Sc2ZrRe5 (No. 166) was studied in r2SCAN, where its V/N equals 17.5 Å³/atom.
Within r2SCAN, Ni2FeSb (No. 129) is found to have a V/N of 15.6 Å³/atom.
Within r²SCAN+U, Li3Zn2FeO6 (No. 12) is found to have a V/N of 8.9 Å³/atom.
K8Ba8BiNb7S32 (No. 6) was studied in HSEsol, where its V/N equals 28.4 Å³/atom.
Within LAK, Ag2ZnCl4 (No. 227) is found to have a V/N of 24.0 Å³/atom.
Within r2SCAN, InSnI4 (No. 6) is found to have a V/N of 48.4 Å³/atom.
Y3Ni2CuSi5S (No. 59) was studied in r2SCAN, where its V/N equals 16.5 Å³/atom.
Within r2SCAN, Sr3SiO5 (No. 130) is found to have a V/N of 14.5 Å³/atom. Measurements on Sr3SiO5 (P4/ncc) find a volume of 14.45 Å³/atom (diffraction).
Within r²SCAN+rVV10, Cs6RbSiAs7S15 (P-1) is found to have a V/N of 31.2 Å³/atom.
Within r²SCAN+rVV10, Be4TeSe3 (P3m1) is found to have a V/N of 18.4 Å³/atom.
Within r2SCAN, RbBa2HfTaO7 (No. 123) is found to have a V/N of 15.7 Å³/atom.
Within r2SCAN, Mn6Ni5CuAl4 (R3m) is found to have a V/N of 12.5 Å³/atom.